Calculated properties

Our DFT code (r2SCAN) predicts that SnS, doped with 10^18.6 cm⁻³ Na, grown at 600 °C with anion share 0.9 (remark: in holes, at the solubility limit) has a common logarithm of the doping limit per cubic centimetre of 20.63.
Our DFT code (r2SCAN) gives a layer of InAs on +1.75%-strained Ga₂In₂PAs₃, starting with the cation plane (remark: positive if it keeps its carrier in the second material) a ΔE_v of -0.0849 eV and a conduction-band discontinuity ΔE_C of -0.209 eV.
optB86b-vdW predicts that tetragonal Sn₈IF₃₁ (P4mm) has a crystallographic density D_x of 4.27 g/cm3 and an energy relative to competing phases of 38 meV/atom.
Our DFT code (PBEsol) predicts that GaAs: the GaAs(110) surface with 1 O, 1 S and 2 H added, structure 93506c has an energy relative to the initial configuration of -1.58 eV.
PET-MAD gives the (112̄1) hexagonal ThIrSn surface (P6̄2m) an adsorption energy of intact CH₄ from a machine-learned potential, with geometries optimized by the same potential of -0.50 eV and a MLIP energy of adjacent coadsorbed CH₄ fragments (MLIP-relaxed structures) of -0.36 eV.
HSE06 predicts that NaLiTa2O6 (R3) has a calculated lowest direct bandgap of 5.00 eV.
PBEsol predicts that InAs (ε = +0.5%) has an energy relative to the phase-separated binaries of 0.0 meV/atom.
r2SCAN predicts that BaLuPt (P4/nmm) has a magnetic moment per atom of 0.00 μB/atom.
r2SCAN gives trigonal Nb₂Bi₂N (P3̄m1) a crystallographic density D_x of 9.67 g/cm3, an E_coh of 4.91 eV per atom and a DOS(E_F) of 0.396 per eV per atom.
r2SCAN predicts that hexagonal Be₇₁Al (P6̄2m) has an E_f of 0.02 eV per atom.
r2SCAN predicts that orthorhombic LiInF₄ (Pbcn) has a magnetic moment per atom of 0.00 μB/atom.
r2SCAN gives cubic BeCo₂O₄ (Fd3̄m) an E_f of -1.79 eV per atom.
r2SCAN gives the (001) orthorhombic LaCoSi₂ surface (Cmcm) an electron work function of 3.66 eV.
VASP (PBEsol) gives InP grown at 750 °C with anion share 0.4, incorporating 40% GaP and 10^18.2 beryllium atoms per cm³ a log10 of the p-type carrier density in 1/cm³ of 18.11, an acceptor level E_A of 0.0356 eV, a log₁₀(compensating charge density/cm⁻³) of 12.72 and a supersaturation Δμ of -0.276 eV.
r2SCAN+rVV10 predicts that cubic Cs₂HfI₆ (Fm3̄m) has an E_f of -1.46 eV per atom.
r2SCAN+rVV10 predicts that tetragonal Be₄AsTe₂I (I4̄) has a crystallographic density D_x of 4.75 g/cm3, an energy relative to competing phases of 49 meV/atom and an E_coh of 3.49 eV per atom.
r2SCAN predicts that orthorhombic LuIr₂B₂ (Fddd) has a magnetic moment per atom of 0.00 μB/atom.
Our DFT code (PBEsol) predicts that Si: the Si(001) surface with 2 B, 1 Si and 3 H added, structure d45624 has an energy relative to the initial configuration of -0.84 eV.
PBE predicts that La5Si3 (I4/mcm) has a magnetic moment per atom of 0.00 μB/atom.
r2SCAN gives trigonal Rh₂Ga₂Ge (P3̄m1) an E_f of -0.51 eV per atom.
r2SCAN gives the (111̄) monoclinic Y₂Ru₂Al surface (C2/c) (remark: on (11−1), nearest to Ru) an E_a(N₂* dissociation, r2SCAN) of 1.15 eV, a N₂ dissociation TS energy (r2SCAN) of -0.77 eV and a r2SCAN final-state (FS) energy of N₂ split into neighbouring adsorbates of -2.36 eV.
r2SCAN+rVV10 predicts that BeCrO4 (I-4) has a cell volume per atom of 13.6 Å^3/atom.
HSE06 predicts that Ce(HPO3)2 (P-3m1) has a calculated lowest direct bandgap of 3.24 eV.
PBEsol predicts that CoTaTe2 (P21/c) (compare: structure) has a PBEsol equilibrium volume of 21.80 Å^3/atom, a PBEsol formation enthalpy ΔH_f at 0 K of -0.350 eV per atom and a PBEsol max. site moment of 0.00 μB. When CoTaTe2 (P21/c) is measured, the volume is 22.21 Å³/atom (298 K, diffraction).
r2SCAN predicts that BaSiAs2 (C2/c) has a cell volume per atom of 27.2 Å^3/atom.
VASP (PBEsol with hybrid band edges) predicts that CuAlS2 with 10% CuGaS2, doped with 10^20.5 cm⁻³ Zn and 10^20.2 cm⁻³ Ge, grown at 950 °C with anion share 1 and copper share 1 has a log₁₀ of the solute saturation concentration in cm⁻³ of 21.13 and a supersaturation Δμ of -0.163 eV.
r2SCAN gives the (013) orthorhombic AcPdGe₂ surface (Immm) a γ_surf of 0.93 J m-2.
r2SCAN+rVV10 predicts that rhombohedral ZnGaPS (R3m) has a crystallographic density D_x of 4.16 g/cm3, an energy relative to competing phases of 25 meV/atom and an E_coh of 3.55 eV per atom.
r2SCAN+rVV10 predicts that the (100) surface of BaPtGe3 (I4mm) has a γ_surf of 0.96 J m-2.
r2SCAN predicts that La3BiO4I4 (Pmm2) has a cell volume per atom of 27.1 Å^3/atom.
r2SCAN gives orthorhombic NiIn₄ (Cmmm) an E_f of -0.04 eV per atom.
r2SCAN gives orthorhombic KCaBi₂O₆ (Pmc2₁) an E_f of -1.64 eV per atom.